formula; symmetry; system; measured; functional; remark; result
orthorhombic ordered Mg1.5Zn0.5In; Amm2; -; -; PET-MAD-S 1.6 (machine-learned potential); -; V/N 21.2 Å^3/atom
orthorhombic Mo2WTaP4; Pmm2; -; -; r2SCAN; -; ΔEf -0.70 eV atom⁻¹
MoN; P63/mmc; neutral Mo vacancy (site 2 of 2), 32-atom cell, N-rich; -; revPBE; doubtful: it includes the strain energy of another functional's geometry; formation enthalpy -1.15 eV
trigonal TiWN2; P-3m1; -; -; PBE; -; average DOS within approximately ±0.2 eV of the Fermi level 0.223 states/eV per atom
B20 RuSi; -; (0 0 1) surface plane, 11.7 Å thick film; -; PBEsol; -; "average nearest-neighbor distance 2.394 Å; slab thickness between the outermost nuclei 10.08 Å; shortest interatomic contact 2.376 Å"
ordered WTe1.25Se0.75; -; sheet; -; PET-MAD-S 1.6+D3(BJ) (machine-learned potential); -; mixing enthalpy ΔH_mix with respect to WTe2 and WSe2 in the same 2D structure -7.467 meV/atom
hexagonal SnNaN; P63mc; (11-20) surface plane, 6.6 Å thick film; -; r²SCAN+D3(BJ); doubtful: it includes the strain energy of another functional's geometry; surface energy σ 1.06 J m⁻²
triclinic MgSi; P-1; zinc atom occupying a magnesium lattice site (Zn_{Mg}) (site 2 of 3), sublattice concentration 1/18; -; PBEsol; -; "unit-cell edge length a 4.379 Å; length of lattice vector b 6.205 Å; c lattice constant 8.930 Å; mean distance between the dopant and its 6 nearest neighbours 2.748 Å; atomic volume change ΔΩ/Ω0 -0.713 %"
triclinic Bi2Sb4Te9; P1; arsenic atom occupying a tellurium lattice site (As_{Te}) (site 3 of 9), sublattice concentration 1/18; -; PET-OMAD-S+D3(BJ) (machine-learned potential); -; substitutional energy 0.62 eV
Sr3ZrNb2O9; P-3m1; -; -; PBE; -; ΔEf -2.95 eV atom⁻¹
SnS2; Fd-3m; (001) surface, 7.9 Å film; -; PBE; -; surface energy σ 0.29 J m⁻²
CuPt-ordered GaAlAs2; R3m; (11-20) surface, 4.0 Å film; -; HSE06; -; computed electronic band gap 2.41 eV
monoclinic Ni2Co2Fe; C2/m; (1 0 0) surface plane, 3.5 Å thick film; -; PBEsol; -; E_vac − EF 4.69 eV
hexagonal BiTeCl; P63mc; sheet, 2L; bulk BiTeCl (polar hexagonal layered, P63mc): band gap 0.7 eV (optical spectroscopy); HSEsol; -; computed electronic band gap 1.64 eV
hexagonal WN; P63/mmc; -; -; r²SCAN+SOC; -; average DOS within approximately ±0.4 eV of the Fermi level 0.313 states/eV per atom
theta-Al2O3; C2/m; (001) surface, 10.9 Å film; bulk Al2O3 (α, R-3c): band gap 8.8 eV (direct); PBE+D4; -; computed min. direct gap 2.825 eV